DFT results

r²SCAN run on NaAg3TiTe4 (space group P-43m) finished: unit cell dimension a = 6.583 Å, D_calc = 5.268 g/cm^3, mean nearest-neighbour distance = 2.742 Å
r²SCAN run on Mo6AgSe8 (space group R-3) finished: unit cell dimension a = 9.807 Å, lattice parameter c = 11.34 Å, D_calc = 6.935 g/cm^3, mean nearest-neighbour distance = 2.543 Å [experiment: a = 9.65, c = 11.3 Å (rhombohedral, hexagonal axes)]
HSE06+D3 run on F (space group R-3m), at 6 GPa (remark: doubtful: two programs disagree under rVV10) finished: unit cell dimension a = 2.789 Å, lattice parameter c = 10.09 Å, mean nearest-neighbour distance = 1.385 Å, shortest F–neighbor distance in the first coordination shell = 1.385 Å, first-shell F bond distance (max.) = 1.385 Å, volume strain ε_V = -29.89 %
r²SCAN run on Ag2Nb2SeS5 (space group Cm) finished: unit cell dimension a = 14.09 Å, b-axis length = 3.418 Å, lattice parameter c = 7.881 Å, D_calc = 5.608 g/cm^3, mean nearest-neighbour distance = 2.509 Å, β (conventional cell) = 90.32 °
r²SCAN run on TiPt8 (space group I4/mmm), -1% uniaxial strain along [110] finished: unit cell dimension a = 8.331 Å, lattice parameter c = 3.933 Å, D_calc = 19.57 g/cm^3, mean nearest-neighbour distance = 2.721 Å, shortest Pt–neighbor distance in the first coordination shell = 2.701 Å, first-shell Pt bond distance (max.) = 2.865 Å [experiment: unstrained TiPt8 (I4/mmm): a = 8.312, c = 3.897 Å (diffraction)]
r²SCAN run on Ni7GaAs2 (space group I4/mmm), +2% biaxial strain in the (001) plane finished: unit cell dimension a = 3.706 Å, lattice parameter c = 18.12 Å, D_calc = 8.411 g/cm^3, mean nearest-neighbour distance = 2.364 Å, shortest Ga–neighbor distance in the first coordination shell = 2.497 Å, first-shell Ga bond distance (max.) = 2.620 Å
GGA-PBEsol run on Ru3Ir2Co5 (space group P3m1) finished: unit cell dimension a = 2.634 Å, lattice parameter c = 20.35 Å, D_calc = 13.34 g/cm^3, mean nearest-neighbour distance = 2.496 Å
HSE run on Ti2FePdSb2 (space group I-42d) finished: unit cell dimension a = 6.006 Å, lattice parameter c = 11.85 Å, D_calc = 7.792 g/cm^3, mean nearest-neighbour distance = 2.550 Å, shortest Sb–neighbor distance in the first coordination shell = 2.544 Å, first-shell Sb bond distance (max.) = 3.196 Å
HSE run on MgGeO3 ilmenite, -1.5% uniaxial strain along [1-100] finished: unit cell dimension a = 4.887 Å, lattice parameter c = 13.78 Å, D_calc = 5.015 g/cm^3, mean nearest-neighbour distance = 1.884 Å, shortest O–neighbor distance in the first coordination shell = 1.848 Å, first-shell O bond distance (max.) = 2.184 Å [experiment: unstrained MgGeO3 (hexagonal, R-3): a = 4.94, c = 13.76 Å (single crystal); unstrained MgGeO3 (ilmenite, R-3): density = 4.97 g/cm³]
r²SCAN run on ordered Ge0.5Si0.5O2 (space group Fdd2) finished: unit cell dimension a = 4.863 Å, b-axis length = 9.765 Å, lattice parameter c = 15.16 Å, D_calc = 3.038 g/cm^3, mean nearest-neighbour distance = 1.629 Å, shortest Si–neighbor distance in the first coordination shell = 1.601 Å
GGA-PBEsol run on Ca2Co3Ag (space group R-3m) finished: unit cell dimension a = 5.000 Å, lattice parameter c = 13.54 Å, D_calc = 6.199 g/cm^3, mean nearest-neighbour distance = 2.684 Å
GGA-PBEsol run on Mn2S3 (space group R-3c), at 1.5 GPa finished: unit cell dimension a = 5.660 Å, lattice parameter c = 15.42 Å, D_calc = 4.800 g/cm^3, mean nearest-neighbour distance = 2.258 Å, shortest S–neighbor distance in the first coordination shell = 2.258 Å, first-shell S bond distance (max.) = 2.295 Å
r²SCAN run on NbC (space group P-6m2), +1.6% uniaxial strain along [0001] finished: unit cell dimension a = 3.048 Å, lattice parameter c = 2.908 Å, D_calc = 7.444 g/cm^3, mean nearest-neighbour distance = 2.283 Å, shortest C–neighbor distance in the first coordination shell = 2.283 Å, first-shell C bond distance (max.) = 2.283 Å [experiment: unstrained NbC (NaCl type, Fm-3m): density = 7.85 g/cm³ (X-ray density)]
rev-vdW-DF2 run on TaPtSe4 (space group P2/m) finished: unit cell dimension a = 5.905 Å, b-axis length = 3.650 Å, lattice parameter c = 6.286 Å, D_calc = 8.480 g/cm^3, mean nearest-neighbour distance = 2.567 Å, β (conventional cell) = 90.37 °
r²SCAN run on W7Co6 (space group R-3m) finished: unit cell dimension a = 4.769 Å, lattice parameter c = 25.74 Å, D_calc = 16.12 g/cm^3, mean nearest-neighbour distance = 2.473 Å, shortest Co–neighbor distance in the first coordination shell = 2.337 Å, first-shell Co bond distance (max.) = 2.912 Å
r²SCAN run on Hf3Co2Ni2Si5 (space group Pmm2) finished: unit cell dimension a = 3.960 Å, b-axis length = 8.051 Å, lattice parameter c = 5.710 Å, D_calc = 8.312 g/cm^3, mean nearest-neighbour distance = 2.376 Å
GGA-PBEsol run on Fe3Ir3Co8 (space group Cmmm), +1.5% uniaxial strain along [010] finished: unit cell dimension a = 3.587 Å, b-axis length = 25.20 Å, lattice parameter c = 3.554 Å, D_calc = 12.57 g/cm^3, mean nearest-neighbour distance = 2.469 Å, shortest Ir–neighbor distance in the first coordination shell = 2.525 Å
rev-vdW-DF2 run on ScSb3Se4Te2 (space group Cm) finished: unit cell dimension a = 19.63 Å, b-axis length = 4.063 Å, lattice parameter c = 7.215 Å, D_calc = 5.700 g/cm^3, mean nearest-neighbour distance = 2.787 Å, β (conventional cell) = 96.44 °
GGA-PBEsol run on orthorhombic MnCoSi (space group Pnma), +2% biaxial strain in the (001) plane finished: unit cell dimension a = 5.731 Å, b-axis length = 3.687 Å, lattice parameter c = 6.703 Å, D_calc = 6.658 g/cm^3, mean nearest-neighbour distance = 2.316 Å, shortest Si–neighbor distance in the first coordination shell = 2.233 Å [experiment: MnCoSi (Pnma): a = 5.857, b = 3.688, c = 6.856 Å (diffraction, on the paper's own axes)]
r2SCAN+D3(BJ) run on C6H6N4O2 (space group P-1), +2% biaxial strain in the (100) plane finished: unit cell dimension a = 4.932 Å, b-axis length = 7.166 Å, lattice parameter c = 10.12 Å, D_calc = 1.662 g/cm^3, mean nearest-neighbour distance = 1.151 Å, shortest N–neighbor distance in the first coordination shell = 1.012 Å [experiment: C6H6N4O2 (P-1): a = 5.025, b = 7.098, c = 10.12 Å (single crystal, 153 K, single-crystal diffraction, on the paper's own axes)]
GGA-PBEsol run on LiCN (space group Pnma) finished: unit cell dimension a = 8.669 Å, b-axis length = 3.657 Å, lattice parameter c = 6.581 Å, D_calc = 1.049 g/cm^3, mean nearest-neighbour distance = 1.466 Å [experiment: a = 8.73, b = 3.73, c = 6.52 Å (diffraction, on the paper's own axes), density = 1.0755 g/cm³ (orthorhombic)]
r²SCAN run on CrCoPt6 (space group P4mm), -1% biaxial strain in the (001) plane finished: unit cell dimension a = 3.847 Å, lattice parameter c = 7.853 Å, D_calc = 18.31 g/cm^3, mean nearest-neighbour distance = 2.720 Å, shortest Cr–neighbor distance in the first coordination shell = 2.720 Å, first-shell Cr bond distance (max.) = 2.764 Å
GGA-PBEsol run on MgY2S3 (space group P-3m1) finished: unit cell dimension a = 3.782 Å, lattice parameter c = 9.464 Å, D_calc = 4.226 g/cm^3, mean nearest-neighbour distance = 2.639 Å
r²SCAN run on TaMoC2 (space group P-6m2) finished: unit cell dimension a = 2.976 Å, lattice parameter c = 5.700 Å, D_calc = 11.43 g/cm^3, mean nearest-neighbour distance = 2.215 Å, shortest Ta–neighbor distance in the first coordination shell = 2.269 Å, first-shell Ta bond distance (max.) = 2.269 Å
r²SCAN run on monoclinic BiMnO3 (space group C2/c), spins ferromagnetic finished: unit cell dimension a = 9.588 Å, b-axis length = 5.538 Å, lattice parameter c = 9.680 Å, D_calc = 8.492 g/cm^3, mean nearest-neighbour distance = 2.028 Å, β (conventional cell) = 108.3 ° [experiment: BiMnO3 (perovskite): density = 8.43 g/cm³ (from unit-cell volume); BiMnO3 (C2/c): a = 9.541, b = 5.613, c = 9.863 Å (polycrystal, 300 K, neutron powder diffraction, on the paper's own axes)]
r²SCAN run on Pd5Ag2As (space group I4/mmm), -2.25% biaxial strain in the (110) plane finished: unit cell dimension a = 4.255 Å, lattice parameter c = 13.80 Å, D_calc = 10.96 g/cm^3, mean nearest-neighbour distance = 2.693 Å, shortest As–neighbor distance in the first coordination shell = 2.654 Å, first-shell As bond distance (max.) = 3.104 Å
GGA-PBEsol run on MnSn2 (space group I4/mcm), +0.8% uniaxial strain along [001] finished: unit cell dimension a = 6.494 Å, lattice parameter c = 5.361 Å, D_calc = 8.589 g/cm^3, mean nearest-neighbour distance = 2.741 Å, shortest Sn–neighbor distance in the first coordination shell = 2.772 Å, first-shell Sn bond distance (max.) = 3.431 Å [experiment: unstrained MnSn2 (C16, I4/mcm): a = 6.659, c = 5.447 Å]
GGA-PBEsol run on CuAuAgSn2 (space group P3m1) finished: unit cell dimension a = 4.540 Å, lattice parameter c = 5.577 Å, D_calc = 10.11 g/cm^3, mean nearest-neighbour distance = 2.701 Å
r²SCAN run on Cd3MgS3Te (space group P3m1), at 4 GPa finished: unit cell dimension a = 4.151 Å, lattice parameter c = 13.54 Å, D_calc = 4.811 g/cm^3, mean nearest-neighbour distance = 2.501 Å, ⟨d_NN⟩ (Mg site, 4-fold coordination) = 2.449 Å
r²SCAN run on Ag3CuSe2 (space group R32) finished: unit cell dimension a = 7.270 Å, lattice parameter c = 8.342 Å, D_calc = 7.111 g/cm^3, mean nearest-neighbour distance = 2.511 Å, shortest Se–neighbor distance in the first coordination shell = 2.301 Å, first-shell Se bond distance (max.) = 2.301 Å [experiment: Ag1.5Cu0.5Se (alloy, fcc, Fm-3m): density = 7.95 g/cm³ (523 K, X-ray diffraction)]
HSE run on InGa2Al3As6 (space group P3m1), +1.6% uniaxial strain along [11-20] finished: unit cell dimension a = 4.052 Å, lattice parameter c = 19.99 Å, D_calc = 4.542 g/cm^3, mean nearest-neighbour distance = 2.475 Å, shortest As–neighbor distance in the first coordination shell = 2.451 Å, first-shell As bond distance (max.) = 2.636 Å
r²SCAN run on MgHg2ZnTe4 (space group P3m1) finished: unit cell dimension a = 4.538 Å, lattice parameter c = 14.94 Å, D_calc = 6.242 g/cm^3, mean nearest-neighbour distance = 2.758 Å